{"formula": "MoGa3Al", "sg": "R-3m", "xc": "r2SCAN", "net magnetic moment [μB per atom]": 0.00}
{"formula": "Ac₂SeTe", "sg": "R3̄m", "xc": "r2SCAN+rVV10", "density [g/cm³]": 8.04, "energy above competing phases [meV/atom]": -2, "cohesive energy [eV/atom]": 5.19, "states at Fermi level [per eV per atom]": 0.39}
{"formula": "BiCTi₃", "sg": "Cmcm", "xc": "r2SCAN+rVV10", "formation energy [eV per atom]": -0.61}
{"formula": "NaPSn", "sg": "P6₃mc", "case": "(0001) face", "xc": "r2SCAN+rVV10", "remark": "may be polar", "surface energy [J/m²]": 0.77}
{"formula": "Be₆Cd₂₇Ga₂S₃₅", "sg": "P1", "xc": "r2SCANh", "calculated band gap with spin-orbit coupling [eV]": 1.27, "energy above competing phases [meV/atom]": 53}
{"formula": "GaInTa₄Te₄", "sg": "C2/m", "xc": "r2SCAN", "remark": "metallic, and in good metals electrons carry most of the heat", "Debye mean of the sound speeds [km/s]": 1.32, "highest sound speed in any direction [km/s]": 4.66, "lowest sound speed in any direction [km/s]": 0.84, "acoustic impedance of a polycrystal [MRayl]": 21.5, "least lattice thermal conductivity at 300 K by Cahill's model [W/(m K)]": 0.32}
{"formula": "Fe₈Ga", "sg": "R3̄", "xc": "r2SCAN", "calculated band gap [eV]": 0.00}
{"formula": "Mo₄S₃₀W₅", "sg": "P3", "case": "(0001) face, against: water", "xc": "band alignment (HSE06, as a correction to r2SCAN+rVV10)", "margin for making hydrogen at pH 7 by HSE06 [eV]": 0.21, "margin for making oxygen at pH 7 by HSE06 [eV]": 0.83, "limiting margin for splitting neutral water by HSE06 at the most stable face [eV]": 0.21}
{"formula": "LuTe₃", "sg": "P2₁", "case": "(0 0 1) face", "xc": "r2SCAN+D4", "surface energy [J/m²]": 0.11}
{"formula": "Mg₆SrZn₃", "sg": "P2₁/m", "xc": "r2SCAN", "volume [Å³ per atom]": 22.1}
{"formula": "AuBa₂O₃", "sg": "Immm", "case": "(1 1 0) face, another cut", "xc": "r2SCAN+rVV10", "remark": "perhaps lowered by a distortion", "surface energy [J/m²]": 0.65}
{"formula": "A-type Y2O3", "sg": "P-3m1", "experiment": "Y2O3 (Ia-3): volume 14.90 Å³/atom (295 K, diffraction)", "xc": "r2SCAN", "volume [Å³ per atom]": 13.5}
{"formula": "MgOY", "sg": "Cmce", "case": "(1 0 0) face", "xc": "r2SCAN", "remark": "on the Y side of (100), nearest to Y", "barrier to splitting gaseous H2 in r2SCAN [eV]": 0.14}
{"formula": "Cd₅Hg₅S₈Te₂", "sg": "P4̄", "xc": "HSE06", "calculated band gap [eV]": 0.94}
{"formula": "SiTeS", "sg": "P21/c", "case": "start: r²SCAN", "xc": "G₀W₀@r2SCAN", "least direct gap by G0W0 from r2SCAN [eV]": 2.89, "excess of the least direct gap over the band gap by G0W0 from r2SCAN [eV]": 0.08}
{"formula": "Li3NiFeSc3O8", "sg": "C2", "xc": "r2SCAN+U", "volume [Å³ per atom]": 9.9}
{"formula": "O₅Sc₂Sr₃Te", "sg": "P4/mmm", "xc": "HSE06", "calculated band gap [eV]": 3.24}
{"formula": "MgO₆Ta₂", "sg": "C2/m", "experiment": "MgO6Ta2 (P42/mnm): band gap 4.28 eV (absorption edge in optical transmission), optical gap 4.28 eV (at an unstated temperature, from the absorption edge in transmission, on a single crystal)", "xc": "HSE06", "calculated least direct gap [eV]": 6.19, "calculated band gap with spin-orbit coupling [eV]": 6.15, "density [g/cm³]": 7.18, "energy above competing phases [meV/atom]": 81}
{"formula": "BeGa₂₃Nb₅O₄₈P", "sg": "P1", "xc": "HSE06", "calculated band gap [eV]": 1.87}
{"formula": "AlGaGeP₄Zn", "sg": "I4̄", "case": "substitutional Si impurity at the P site", "xc": "the study of a defect (r2SCAN+rVV10, against HSE06's band edges, with one trapped carrier's self-interaction removed)", "defect's formation energy in mid-gap, under the growth that favours it [eV]": 1.68, "peak energy of the acceptor's emission [eV]": 1.22, "defect's classical barrier to capture [eV]": 1.43}
{"formula": "Sc2GeSe", "sg": "R-3m", "xc": "r2SCAN", "net magnetic moment [μB per atom]": 0.00}
{"formula": "cubic Ge₂Lu₂O₇", "xc": "r2SCAN", "static dielectric constant": 18.9}
{"formula": "1T-MnSe₂", "xc": "r2SCAN", "shear modulus [GPa]": 13, "Young's modulus [GPa]": 34}
{"formula": "ReRh", "sg": "Pnma", "xc": "r2SCAN", "resistivity at 300 K [μΩ cm]": 15.3}
{"formula": "NbPd₂Pt", "sg": "Pmn2₁", "xc": "r2SCAN", "shear modulus [GPa]": 83, "Young's modulus [GPa]": 223}
{"formula": "AsHfSi", "sg": "Pnma", "case": "(1 0 1) face", "xc": "r2SCAN", "work function [eV]": 4.26}
{"formula": "Cu₈InSnY₂", "sg": "P4̄m2", "case": "(1 0 3) face", "xc": "r2SCAN", "surface energy [J/m²]": 1.29}
{"formula": "Ba₅OTl₃", "sg": "P4/nmm", "xc": "r2SCAN", "shear modulus [GPa]": 15, "Young's modulus [GPa]": 36}
{"formula": "O₁₁SrTa₄", "sg": "P6₃22", "xc": "r2SCAN", "shear modulus [GPa]": 37, "Young's modulus [GPa]": 103}
{"formula": "BaMn2Bi2", "sg": "I4/mmm", "case": "(103) surface", "xc": "r2SCAN+rVV10", "ionization potential [eV]": 3.85}
{"formula": "Dy3GaO6", "sg": "Cmc21", "xc": "r2SCAN", "density [g/cm³]": 8.23, "energy above competing phases [meV/atom]": -3}
{"formula": "InMgNiO₆Ta", "sg": "R3", "xc": "HSE06", "calculated band gap [eV]": 4.79}